Computed values

At the r²SCAN+U level, monoclinic FeMgO₂ (space group #14) shows a net spin moment of 0.00 Bohr magnetons per atom.
According to DFT (r2SCAN), Si3N4 (space group R3) has a bulk elastic modulus of 175 GPa. As measured, Si3N4 (P63/m) has a bulk modulus of 270 GPa (equation of state).
According to DFT (r2SCAN), the (010) face of orthorhombic ZnGeN₂ (space group #29) has an IP of 6.11 eV.
According to r²SCAN+rVV10, rhombohedral Al₁₃ScAs₁₄ (space group #146) has an enthalpy of formation of -0.62 eV/atom.
At the DFT (r2SCAN) level, orthorhombic Al₁₈AsN₁₇ (space group #42) shows a bulk elastic modulus of 195 GPa.
At the DFT (r2SCAN) level, MoCoNi2 (space group Pmmn) shows a rigidity modulus of 99 GPa and an elastic modulus (E) of 260 GPa.
At the RPBE level, the (100) face of tetragonal Ir₄NdB₄ (space group #86) shows a DFT (RPBE) adsorption energy for C* of 2.52 eV.
According to DFT (r2SCAN), LiLaO(O2) (space group P21/c) has an atomic volume of 13.1 Å³/atom.
According to DFT (r2SCAN), ScNbFeAl3 (space group R3m) has a calculated band gap of 0.00 eV.
According to DFT (r2SCAN), trigonal Sn₂AuRh (space group #164) has an atomic volume of 20.6 Å³/atom.
According to DFT (r2SCAN), monoclinic Pt₃Mo (space group #12) has a ρ of 18.63 g/cm3, an energy above the convex hull of competing phases of 11 meV/atom, a cohesive energy (E_coh) of 5.98 eV/atom and a N(E_F) of 0.73 per eV per atom.
At the DFT (r2SCAN) level, cubic V₄AlSiO₈ (space group #216) shows a ρ of 4.62 g/cm3, an energy above the convex hull of competing phases of -4 meV/atom, a cohesive energy (E_coh) of 6.28 eV/atom and a N(E_F) of 0.12 per eV per atom.
At the r²SCAN+rVV10 level, orthorhombic InNaGe₂ (space group #20) shows a ρ of 5.05 g/cm3, an energy above the convex hull of competing phases of 15 meV/atom and a cohesive energy (E_coh) of 3.13 eV/atom.
At the r²SCAN+rVV10 level, the (01-18) face of rhombohedral Cd₂TeS (space group #160) shows a surface energy γ of 0.39 J/m2.
According to DFT (r2SCAN), tetragonal GaNi₂Si₃ (space group #132) has a ρ of 5.66 g/cm3, an energy above the convex hull of competing phases of -23 meV/atom, a cohesive energy (E_coh) of 4.73 eV/atom and a N(E_F) of 0.17 per eV per atom.
At the DFT (r2SCAN) level, tetragonal OsCa₁₅O₁₆ (space group #123) shows an enthalpy of formation of -2.98 eV/atom.
According to hybrid DFT (HSE06), tetragonal SnGe₉ (space group #82) has a calculated lowest direct bandgap of 0.50 eV and a calculated E_g^SOC of 0.39 eV. Measurements on Ge0.9Sn0.1 (alloy, Fd-3m) find a smallest direct gap of 0.53 eV (film, 59 nm, 82 K, photovoltage spectroscopy).
At the r²SCAN+rVV10 level, RaTiO3 (space group P63/mmc) shows a calculated band gap of 2.25 eV.
According to hybrid DFT (HSE06), LuAl3C3 (space group R3m) has a calculated band gap of 0.83 eV.
At the an optimally tuned hybrid with spin-orbit coupling level, tetragonal MgCuSiPN₄ (space group #82) shows a calculated band gap of 3.77 eV.
According to DFT (r2SCAN), the (113) face of tetragonal Ni₃Sc (space group #115) has a surface energy γ of 2.14 J/m2.
According to hybrid DFT (HSE06), monoclinic MgF₂ (space group #10) has a calculated lowest direct bandgap of 9.23 eV. In experiments on MgF2 (P42/mnm), the optical gap is 11.8 eV (single crystal, approximate one-photon absorption edge).
According to DFT (r2SCAN), tetragonal Pd₆LaLiB (space group #129) has an enthalpy of formation of -0.63 eV/atom.
At the r²SCAN+rVV10 level, monoclinic Sc₃Mg₄Sb₂N₉ (space group #12) shows a rigidity modulus of 149 GPa and an elastic modulus (E) of 352 GPa.
According to hybrid DFT (HSE06), triclinic WHf₇O₁₆ (space group #1) has a calculated band gap of 2.96 eV.
According to DFT (r2SCAN), rhombohedral Ti₂ZnO₄ (space group #160) has an enthalpy of formation of -2.73 eV/atom.
According to DFT (r2SCAN), rock-salt PrN (space group Fm-3m) has an atomic volume of 17.7 Å³/atom. Experimentally, PrN (Fm-3m) has a volume of 17.07 Å³/atom (diffraction).
At the r²SCAN, against HSE06's band edges level, hydrogen in an interstitial position (Hᵢ) in orthorhombic Be₁₃C₅N₂ (space group #62) shows a donor ionization energy of 0.64 eV, an ionisation energy of the defect's deepest level with respect to the closer band edge of 0.64 eV, an acceptor ionization energy of 1.57 eV and a formation energy of H_i⁺ at the VBM of 1.08 eV.
At the r²SCANh level, orthorhombic VTaO₅ (space group #62) shows a net spin moment of 0.00 Bohr magnetons per atom.
At the DFT (r2SCAN) level, tetragonal ZrSiSb (space group #139) shows an enthalpy of formation of -0.58 eV/atom.
According to DFT (r2SCAN), orthorhombic VNbB₃ (space group #63) has a net spin moment of 0.00 Bohr magnetons per atom.
According to DFT (PBEsol), BaNbCN (space group P4/nmm) has a ρ of 6.23 g/cm3, an energy above the convex hull of competing phases of 88 meV/atom and a N(E_F) of 0.10 per eV per atom.